Compound, Space group, Case, Method, Remark, Result, lab value
monoclinic CdBiO2Cl, "P21/m, monoclinic", r2SCAN+rVV10 optimized structure, r2SCAN0, -, calculated Eg (direct) 5.31 eV, -
γ-CuBr, -, -, optB86b-vdW, -, C33 56.1 GPa; C44 15.5 GPa; C66 15.5 GPa, C44 14.7 GPa
SmAlO3, Pnma, -, optB88-vdW, -, rigidity modulus μ of the isotropic aggregate 116 GPa; isotropic Young's modulus 289 GPa; polycrystalline Poisson's ratio ν 0.245; C11 292 GPa; C12 105 GPa; C13 110 GPa, "shear modulus 123 GPa (perovskite, isotropic aggregate)"
CoSb3, Im-3, -, r²SCAN, -, energy of cohesion 3.21 eV per atom, -
monoclinic AuRbCl4, "C2/c, monoclinic", -, PBE+D3, -, formation energy from the elements -1.06 eV per atom, formation enthalpy -614 kJ/mol (isoperibol solution calorimetry)
Li3NiCoMnO6, C2, -, rev-vdW-DF2, -, formation energy from the elements -1.74 eV per atom, -
β-FeB, Pnma, -, HSEsol, -, average volume per atom 8.5 Å³ per atom, "volume 8.23 Å³/atom (300 K, diffraction)"
half-Heusler LuPtBi, F-43m, -, RPBE, -, formation energy from the elements -0.95 eV per atom, -
orthoferrite FeTmO3, -, -, HSE06+D3, -, formation energy from the elements -2.88 eV per atom, -
monoclinic Hg3Tl2Se4, "C2/c, monoclinic", -, B3LYP, it relaxed far from the starting structure, unit-cell parameter a 13.147 Å; b-axis length 7.005 Å; lattice parameter c 15.269 Å; β 109.26 °, -
orthorhombic Fe4O5, "Cmcm, orthorhombic", -, RPBE, -, average volume per atom 10.2 Å³ per atom, volume 9.94 Å³/atom (diffraction)
cubic TiRu2Si, "Fm-3m, cubic", -, HSEsol, -, formation energy from the elements -1.21 eV per atom, -
CrCl3, C2/m, -, LAK, -, calculated band-gap energy 2.65 eV, "optical gap 3.1 eV (monoclinic layered, optical transmission)"
orthorhombic K2O2, "Cmce, orthorhombic", -, "PET-OMATPES (a learned potential that was trained on r2SCAN), at its own relaxed structure and not DFT's", -, average volume per atom 18.9 Å³ per atom, volume 19.10 Å³/atom (diffraction)
monoclinic ZnCs2Ge3S8, "P21/c, monoclinic", -, r2SCAN+rVV10, it relaxed far from the starting structure, energy of cohesion 3.72 eV per atom, -
diamond cubic Sn, -, -, "r2SCAN, Reuss's bound at 300 K", -, K0 42 GPa, bulk modulus 43 GPa (diamond cubic (alpha))
trigonal FeI2, "P-3m1, trigonal", -, HSE06+D3, D3 may have made this false, calculated band-gap energy 2.29 eV, -
rock-salt LaS, -, r2SCAN+rVV10 optimized structure, RPA, -, formation energy from the elements -2.31 eV per atom, formation enthalpy -456 kJ/mol (298 K)
half-Heusler ZnLiP, -, -, optB86b-vdW, -, average volume per atom 15.6 Å³ per atom, volume 16.08 Å³/atom (diffraction)
marcasite-type RuSb2, -, -, PBE0, -, unit-cell parameter a 5.940 Å; b-axis length 6.677 Å; lattice parameter c 3.178 Å, "a = 5.951, b = 6.674, c = 3.179 Å (diffraction, on the paper's own axes)"
monoclinic Zn2MoO7Se, "P21, monoclinic", -, r2SCAN0, -, unit-cell parameter a 5.127 Å; b-axis length 8.282 Å; lattice parameter c 7.204 Å; β 98.76 °, -
ZnCo2O4, Fd-3m, -, LDA, the highest of several, Γ-point LO phonon wavenumber 668 cm⁻¹, -
half-Heusler NiMnSb, "F-43m, cubic", -, r2SCAN+D4, -, average volume per atom 16.9 Å³ per atom, volume 17.35 Å³/atom (diffraction)
rock-salt NaBr, -, r2SCAN+rVV10 optimized structure, G₀W₀@r2SCAN, -, calculated band-gap energy 7.35 eV, "band gap 7.5 eV (rock-salt, approximate)"
monoclinic Nb2K3AsSe11, "Cc, monoclinic", -, vdW-DF3-opt2, -, unit-cell parameter a 14.843 Å; b-axis length 12.828 Å; lattice parameter c 9.858 Å; β 100.14 °, -
barite (BaSO4), -, -, HSE, -, rigidity modulus μ of the isotropic aggregate 15.7 GPa; isotropic Young's modulus 42.8 GPa; polycrystalline Poisson's ratio ν 0.367; C11 88.3 GPa; C12 44.3 GPa; C13 35.2 GPa, "shear modulus 22.8 GPa (barite), Young's modulus 57.8 GPa (barite, polycrystal, natural massive barite), Poisson's ratio 0.32 (barite, isotropic polycrystalline average)"
LiCrGe2O6, P21/c, -, r2SCANh, -, total magnetic moment per atom 0.30 Bohr magnetons per atom, -
CsCl-type CsBr, "Pm-3m, cubic", -, BLYP, -, calculated band-gap energy 3.99 eV, band gap 7.3 eV
tetragonal TlInSe2, I4/mcm, -, GGA-PBE, -, K0 22 GPa, -
orthorhombic Bi3CsSe5, "Pnma, orthorhombic", -, revPBE+D3, -, formation energy from the elements -0.59 eV per atom, -
monoclinic TlGaSe2, C2/c, on the r2SCAN+rVV10 structure, an optimally tuned hybrid with spin-orbit coupling, -, calculated Eg (direct) 2.00 eV, -
La2ZrS5, Pnma, -, rVV10, -, formation energy from the elements -2.10 eV per atom, -